Q: What does PET-MAD-S 1.6 (machine-learned potential) give for AlSc2Ga3N6 (P3m1, #156)?
A: The shear modulus (VRH average) is 138.2 GPa, the modulus of elasticity (Hill average) is 347.4 GPa, the elastic stiffness constant C11 is 473.8 GPa, the elastic stiffness constant C12 is 148.5 GPa, the elastic stiffness constant C13 is 97.37 GPa and the elastic stiffness constant C33 is 511.6 GPa.

Q: What does GFN1-xTB (tight binding) give for Ir7Ni (C2/m)?
A: The shear modulus (VRH average) is 93.93 GPa, the modulus of elasticity (Hill average) is 241.0 GPa, the Hill-averaged Poisson ratio is 0.283, the polycrystalline longitudinal elastic wave velocity vl is 3.979 km/s, the polycrystalline shear wave velocity is 2.189 km/s and the Debye temperature from elastic constants is 295.4 K.

Task: estimate the PET-OMat-S (machine-learned potential) result for Fe3TeO6 (R3, #146).
Answer: shear modulus (VRH average) 49.87 GPa, modulus of elasticity (Hill average) 131.3 GPa, elastic stiffness constant C11 214.6 GPa, elastic stiffness constant C12 109.9 GPa, elastic stiffness constant C13 72.40 GPa and elastic stiffness constant C33 159.2 GPa

Task: estimate the PET-OMat-S (machine-learned potential) result for Zn2Re2O7 (Fd-3m, #227).
Answer: shear modulus (VRH average) 63.87 GPa, modulus of elasticity (Hill average) 167.9 GPa, elastic stiffness constant C11 245.1 GPa, elastic stiffness constant C12 103.3 GPa, elastic stiffness constant C44 59.58 GPa and Hill-averaged Poisson ratio 0.314

Q: What does MACE-MPA-0 (machine-learned potential) give for GaAlO3 (Pm-3m, #221) (cell parameters taken from InAlO3)?
A: The shear modulus (VRH average) is 70.01 GPa, the modulus of elasticity (Hill average) is 180.7 GPa, the elastic stiffness constant C11 is 252.5 GPa, the elastic stiffness constant C12 is 89.55 GPa, the elastic stiffness constant C44 is 63.25 GPa and the Hill-averaged Poisson ratio is 0.291.

Task: estimate the PET-OMAD-S (machine-learned potential) result for InAlN2 (Cm, #8).
Answer: shear modulus (VRH average) 74.68 GPa and modulus of elasticity (Hill average) 193.9 GPa

Task: estimate the PET-OMAD-S (machine-learned potential) result for In3GaN3As (P3m1) (remark: doubtful: the cell is unstable against strain in DFT).
Answer: shear modulus (VRH average) 30.73 GPa, modulus of elasticity (Hill average) 83.70 GPa, elastic stiffness constant C11 130.6 GPa, elastic stiffness constant C12 82.35 GPa, elastic stiffness constant C13 76.04 GPa and elastic stiffness constant C33 187.2 GPa

Q: What does r²SCAN give for AlGa2N3 (Imm2) (at 8 GPa)?
A: The shear modulus (VRH average) is 118.0 GPa, the modulus of elasticity (Hill average) is 302.6 GPa, the Hill-averaged Poisson ratio is 0.282, the polycrystalline longitudinal elastic wave velocity vl is 8.488 km/s and the polycrystalline shear wave velocity is 4.673 km/s.

Q: What does PET-OMat-S (machine-learned potential) give for SnSi5 (P3m1, #156) (cell parameters taken from GeSi5)?
A: The shear modulus (VRH average) is 47.10 GPa, the modulus of elasticity (Hill average) is 122.5 GPa, the elastic stiffness constant C11 is 170.4 GPa, the elastic stiffness constant C12 is 68.80 GPa, the elastic stiffness constant C13 is 63.59 GPa and the elastic stiffness constant C33 is 191.5 GPa.

Task: estimate the MACE-MPA-0 (machine-learned potential) result for Ca4PSbO (I4mm, #107).
Answer: shear modulus (VRH average) 34.35 GPa, modulus of elasticity (Hill average) 82.89 GPa, elastic stiffness constant C11 95.09 GPa, elastic stiffness constant C12 31.78 GPa, elastic stiffness constant C13 20.28 GPa and elastic stiffness constant C33 89.87 GPa

Task: estimate the CHGNet 0.3.0 (machine-learned potential) result for PdZn3 (P-6m2, #187) (remark: doubtful: it relaxed to a cell whose proportions differ from the given one's by over 8%).
Answer: shear modulus (VRH average) 9.67 GPa, modulus of elasticity (Hill average) 27.90 GPa, elastic stiffness constant C11 94.16 GPa, elastic stiffness constant C12 68.27 GPa, elastic stiffness constant C13 70.14 GPa and elastic stiffness constant C33 122.8 GPa

Q: What does PBE+D3(BJ) give for Ga4SbAs3 (P-43m, #215) (remark: doubtful)?
A: The shear modulus (VRH average) is 36.10 GPa, the modulus of elasticity (Hill average) is 90.41 GPa, the elastic stiffness constant C11 is 94.35 GPa, the elastic stiffness constant C12 is 44.01 GPa, the elastic stiffness constant C44 is 45.98 GPa and the Hill-averaged Poisson ratio is 0.252.

Q: What does PET-OMat-S (machine-learned potential) give for CuAu-type NiPt?
A: The shear modulus (VRH average) is 84.89 GPa, the modulus of elasticity (Hill average) is 224.6 GPa, the elastic stiffness constant C11 is 347.3 GPa, the elastic stiffness constant C12 is 141.0 GPa, the elastic stiffness constant C13 is 170.8 GPa and the elastic stiffness constant C33 is 257.1 GPa.

Q: What does GFN1-xTB (tight binding) give for Al2PAs (P3m1, #156)?
A: The shear modulus (VRH average) is 32.74 GPa, the modulus of elasticity (Hill average) is 84.81 GPa, the elastic stiffness constant C11 is 120.9 GPa, the elastic stiffness constant C12 is 47.53 GPa, the elastic stiffness constant C13 is 38.85 GPa and the elastic stiffness constant C33 is 128.6 GPa.

Task: estimate the SevenNet-l3i5+D3(BJ) (machine-learned potential) result for LuScF6 (P-3m1, #164).
Answer: shear modulus (VRH average) 46.74 GPa, modulus of elasticity (Hill average) 121.0 GPa, elastic stiffness constant C11 168.7 GPa, elastic stiffness constant C12 62.71 GPa, elastic stiffness constant C13 27.04 GPa and elastic stiffness constant C33 333.6 GPa

Task: estimate the GGA-PBEsol result for beta-tin nitride (P6_3/m, #176).
Answer: shear modulus (VRH average) 31.33 GPa, modulus of elasticity (Hill average) 86.16 GPa, elastic stiffness constant C11 142.9 GPa, elastic stiffness constant C12 108.8 GPa, elastic stiffness constant C13 71.50 GPa and elastic stiffness constant C33 257.1 GPa
Experiment gives Sn3N4 (γ, spinel, Fd-3m) a shear modulus of 64 GPa (nanoindentation).

Q: What does SevenNet-0 (machine-learned potential) give for SnWO5 (Pm)?
A: The shear modulus (VRH average) is 52.52 GPa and the modulus of elasticity (Hill average) is 135.1 GPa.

Task: estimate the GGA-PBEsol result for hexagonal La2O3 (P-3m1).
Answer: shear modulus (VRH average) 43.64 GPa, modulus of elasticity (Hill average) 117.1 GPa, elastic stiffness constant C11 215.9 GPa, elastic stiffness constant C12 130.7 GPa and elastic stiffness constant C13 86.39 GPa

Q: What does PET-OMAD-S (machine-learned potential) give for Y2GaSn2As (Amm2, #38)?
A: The shear modulus (VRH average) is 24.78 GPa, the modulus of elasticity (Hill average) is 66.37 GPa, the Hill-averaged Poisson ratio is 0.339, the polycrystalline longitudinal elastic wave velocity vl is 3.884 km/s, the polycrystalline shear wave velocity is 1.917 km/s and the Debye temperature from elastic constants is 225.4 K.

Task: estimate the PET-OMat-S (machine-learned potential) result for Sc4Fe2InAl (Pmmm, #47).
Answer: shear modulus (VRH average) 46.89 GPa and modulus of elasticity (Hill average) 119.4 GPa

Task: estimate the GGA-PBE result for K2Na2PBr (P4mm, #99).
Answer: shear modulus (VRH average) 7.38 GPa, modulus of elasticity (Hill average) 19.02 GPa, elastic stiffness constant C11 33.85 GPa, elastic stiffness constant C12 0.88 GPa and elastic stiffness constant C13 11.38 GPa

Task: estimate the GGA-PBEsol result for TiWN2 (Pmm2, #25).
Answer: shear modulus (VRH average) 260.6 GPa, modulus of elasticity (Hill average) 627.1 GPa, Hill-averaged Poisson ratio 0.203, polycrystalline longitudinal elastic wave velocity vl 7.935 km/s, polycrystalline shear wave velocity 4.843 km/s and Debye temperature from elastic constants 746.5 K

Q: What does GGA-PBEsol give for YGaN2 (P4/mmm, #123)?
A: The shear modulus (VRH average) is 107.4 GPa, the modulus of elasticity (Hill average) is 266.1 GPa, the elastic stiffness constant C11 is 330.2 GPa, the elastic stiffness constant C12 is 72.40 GPa, the elastic stiffness constant C13 is 105.1 GPa and the elastic stiffness constant C33 is 303.5 GPa.

Q: What does GGA-PBEsol give for rock-salt silver bromide?
A: The shear modulus (VRH average) is 10.59 GPa, the modulus of elasticity (Hill average) is 29.78 GPa, the elastic stiffness constant C11 is 78.25 GPa, the elastic stiffness constant C12 is 39.74 GPa and the elastic stiffness constant C44 is 6.94 GPa.
In the lab, it shows a shear modulus of 8.7 GPa (isotropic-solid value), a Young's modulus of 24.7 GPa, a C11 of 56.3 GPa (bromyrite, single crystal, 299 K), a C12 of 32.8 GPa (cubic, single crystal, 298 K) and a C44 of 7.2 GPa (300 K).